With HSE, we obtain for Ba3Ta2Se9 (space group P21/c) a calculated min. direct gap of 1.91 eV. Experimentally, Ba3Ta2Se9 (P21/c) has a band gap of 1.6 eV (monoclinic Ba3TM2Se9 type, powder, 298 K, UV-vis diffuse reflectance).
Calculations on alpha-BaZn2As2 (space group Pnma) (geometry: r2SCAN) with G0W0@PBE yield a calculated min. direct gap of 0.83 eV.
With HSE06 with spin-orbit coupling, we obtain for wurtzite MgTe (structure relaxed with r2SCAN+rVV10) a calculated min. direct gap of 3.09 eV. When it is measured, the band gap is 3.49 eV (β, wurtzite, direct).
Calculations on Ag2GeS3 (space group Cmc21) (geometry: r2SCAN) with DD-RSH-CAM with spin-orbit coupling yield a calculated min. direct gap of 2.21 eV. In experiments on it, the smallest direct gap is 2.13 eV (powder, UV-vis diffuse reflectance).
Calculations on SrCd2Sb2 (space group P-3m1) (structure relaxed with r2SCAN+rVV10) with CAM-B3LYP yield a calculated min. direct gap of 2.72 eV.
Calculations on Cs2ZnSn3Se8 (space group P212121) (on the r2SCAN+rVV10 structure) with CAM-B3LYP yield a calculated min. direct gap of 4.50 eV. Experiment gives Cs2ZnSn3Se8 (P212121) a band gap of 2.12 eV (orthorhombic).
Calculations on SrGa2O4 (space group P21/c) with LDA yield a calculated min. direct gap of 3.27 eV.
With AM05, we obtain for hexagonal TbInO3 (space group P63cm) (remark: 4f levels left out) a calculated min. direct gap of 2.31 eV.
With r²SCAN+D3, we obtain for pyrophanite (MnTiO3) (remark: D3 may have made this false) a calculated min. direct gap of 2.13 eV.
Calculations on Bi2Ge3O9 (space group P63/m) with HSE06+D3 yield a calculated min. direct gap of 4.60 eV.
With evGW0, we obtain for BaAl4Se7 (space group Pc) (structure relaxed with r2SCAN+rVV10) a calculated min. direct gap of 4.30 eV.
With HSE06 with spin-orbit coupling, we obtain for demicheleite-(I) (BiSI) (structure relaxed with r2SCAN+rVV10) a calculated min. direct gap of 1.70 eV. When it is measured, the smallest direct gap is 1.63 eV (room-temperature photoluminescence peak).